Simulation summary

| Formula | Space group | System | experiment | Method | Remark | Result |
|---|---|---|---|---|---|---|
| ordered AlP$_{0.5}$As$_{0.5}$ (11$\bar{2}$0) | R3m, no. 160 | t$_{film}$ = 3.9 Å | - | GGA-PBE | - | conduction band minimum below the vacuum level 3.81 eV |
| ordered In$_{0.75}$Ga$_{0.25}$S | Pm, no. 6 | - | - | HSE06+D3(BJ)-ATM | - | calculated band gap 1.65 eV |
| Ti$_{2}$Zr$_{2}$HfN$_{5}$ | C2/m, no. 12 | neutral vacant titanium site (Va$_{\mathrm{Ti}}$), 30-site supercell | - | GGA-PBEsol | - | DOS within ~0.4 eV of E$_{F}$ 0.274 states/eV per atom |
| VTa$_{2}$B$_{6}$ | R$\bar{3}$m, no. 166 | iron-on-vanadium substitution (Fe$_{\mathrm{V}}$), on 1 of 4 sublattice sites | - | GGA-PBE | - | lattice parameter a 5.304 angstrom; unit cell dimension c 9.815 angstrom; average distance from the dopant site to its 12 nearest neighbors 2.406 angstrom; relative variation of the volume per atom 0.224 % |
| 1T-NbS$_{2}$ | - | nitrogen-on-sulfur substitution (N$_{\mathrm{S}}$), doped at 1 in 18, biaxially strained by +1% in the (0001) plane | - | PBE+D3(BJ) | - | DOS within ~0.4 eV of E$_{F}$ 0.493 states/eV per atom |
| SnSi3CGe3 | R3m | neutral Si-on-C antisite, 32-atom cell | - | GFN1-xTB (tight binding) | - | DOS within ~0.4 eV of E$_{F}$ 0.181 states/eV per atom |
| rock salt AlN | - | indium-on-aluminum substitution (In$_{\mathrm{Al}}$), on 1 of 27 sublattice sites | - | GGA-PBEsol | doubtful | energy of substitution 4.99 eV |
| 3R-MoS2 | R3m | sheet, 4 layers | MoS2 (P63/mmc): electron affinity 4 eV | LDA | doubtful | conduction band minimum below the vacuum level 4.48 eV |
| MnVN | I4$_{1}$md, no. 109 | - | - | GGA-PBE | doubtful | ΔH$_{f}$ -0.55 eV/atom |
| BiSbS$_{2}$I$_{2}$ | Pmc2$_{1}$, no. 26 | - | - | PBEsol+D3(BJ) | - | m$_{e}$* 0.27 m₀ |
| Pb4SnS5 | R-3m | (11-20) surface, 8.4 Å film | - | GGA-PBE | - | ionization energy 4.46 eV |
| HP3-SiS$_{2}$ (110) | - | t$_{film}$ = 10.0 Å | - | GGA-PBE | - | conduction band minimum below the vacuum level 4.30 eV |
| CuTiO2 | R-3m | (11-20) surface, 7.3 Å film | - | GGA-PBEsol | - | DOS within ~0.2 eV of E$_{F}$ 0.356 states/eV per atom |
| AlInScN$_{3}$ (11$\bar{2}$0) | P3m1, no. 156 | t$_{film}$ = 9.4 Å | - | LDA | - | ionization energy 4.86 eV |
| HfSeS | - | isolated sheet | - | GGA-PBE | - | conduction band minimum below the vacuum level 5.12 eV |
| H-phase AlTi$_{2}$N | - | zinc-on-aluminum substitution (Zn$_{\mathrm{Al}}$), Zn doping level: 12.5% | - | GGA-PBE | - | DOS within ~0.4 eV of E$_{F}$ 0.453 states/eV per atom |
| PtSeS | P3m1, no. 156 | neutral sulfur-on-selenium antisite defect (S$_{\mathrm{Se}}$) (site 2 of 3), 36-atom cell, μ$_{i}$ = μ$_{i}$(pure element) | - | r²SCAN+D3(BJ) | - | formation energy -0.12 eV |
| SrSi2 | I41/amd | (110) surface, 6.1 Å film | - | vdW-DF-cx | - | workfunction 3.07 eV |
| Li2SnWO6 | R3 | - | - | r²SCAN | - | calculated width of the largest electronic gap close to E$_{F}$ 3.269 eV; calculated HOMO-LUMO energy gap ΔE$_{HL}$ 3.269 eV |
| AlGa$_{5}$P$_{3}$As$_{3}$ | P1, no. 1 | neutral vacant phosphorus site (Va$_{\mathrm{P}}$) (site 2 of 3), 36-site supercell | - | GGA-PBEsol | - | avg. 1NN radial relaxation around the defect (+ outward, − inward) -0.176 angstrom; maximum atomic displacement in the host lattice 0.778 angstrom |
| ZnPO3 | R3 | - | - | SevenNet-0+D3(BJ) (machine-learned potential) | - | maximum phonon frequency at Γ (simulation cell) 1173 1/cm |
| ordered Cd$_{0.5}$Mg$_{0.5}$O (10$\bar{1}$0) | R$\bar{3}$m, no. 166 | t$_{film}$ = 3.6 Å | - | GGA-PBEsol | - | mean nearest-neighbour distance 2.086 angstrom; height difference between the highest and lowest nuclei in the film 2.328 angstrom; minimum atomic pair distance r$_{min}$ 1.971 angstrom |
| InS | - | germanium-on-indium substitution (Ge$_{\mathrm{In}}$) in a sheet, Ge doping level: 5.56% | - | HSE06 | - | calculated width of the largest electronic gap close to E$_{F}$ 1.890 eV; total magnetization of the cell 1 Bohr magnetons; maximum spin magnetic moment on a single atom 0.135 Bohr magnetons |
| Ta$_{2}$O$_{5}$ (010) | Cmmm, no. 65 | t$_{film}$ = 6.5 Å | - | MACE-MPA-0+D3(BJ) (machine-learned potential) | - | surface formation energy 0.92 J/m² |
| ferroelectric NbLiO$_{3}$ (11$\bar{2}$0) | - | t$_{film}$ = 7.8 Å | - | GGA-PBE | - | ionization energy 7.20 eV |
| tetragonal BaF4Sn | - | neutral F vacancy (next to 1 Sn), supercell size: 24 atoms | - | rev-vdW-DF2 | doubtful | total magnetization of the cell 0.333 Bohr magnetons; maximum spin magnetic moment on a single atom 0.049 Bohr magnetons |
| antifluorite Na$_{2}$S (110) | Fm$\bar{3}$m, no. 225 | t$_{film}$ = 7.0 Å | - | GGA-PBE | - | mean nearest-neighbour distance 2.776 angstrom; height difference between the highest and lowest nuclei in the film 4.537 angstrom; minimum atomic pair distance r$_{min}$ 2.760 angstrom |
| ordered W$_{0.5}$Mo$_{0.5}$S$_{2}$ | P$\bar{6}$m2, no. 187 | - | W0.5Mo0.5S2 (alloy, P63/mmc): band gap 1.4 eV (photoluminescence at ambient conditions) | r²SCAN | - | calculated width of the largest electronic gap close to E$_{F}$ 0.995 eV; calculated HOMO-LUMO energy gap ΔE$_{HL}$ 0.995 eV |
| ZrS$_{2}$ | - | neutral vacant sulfur site (Va$_{\mathrm{S}}$) in a sheet, in-plane biaxial strain ε = -0.75%, 36-atom cell, S-rich limit | - | r²SCAN | doubtful: it includes the strain energy of another functional's geometry | formation energy 3.37 eV |
| ordered AlP$_{0.75}$Sb$_{0.25}$ | R3m, no. 160 | - | - | r²SCAN | doubtful: it includes the strain energy of another functional's geometry | ΔH$_{f}$ -0.56 eV/atom |
| TaS$_{2}$ | - | chlorine-on-sulfur substitution (Cl$_{\mathrm{S}}$) in a sheet, on 1 of 24 sublattice sites | - | GGA-PBEsol | - | workfunction 5.25 eV |
| TiWGe2Si2 | F222 | - | - | SevenNet-l3i5 (machine-learned potential) | - | ΔH$_{f}$ -0.33 eV/atom |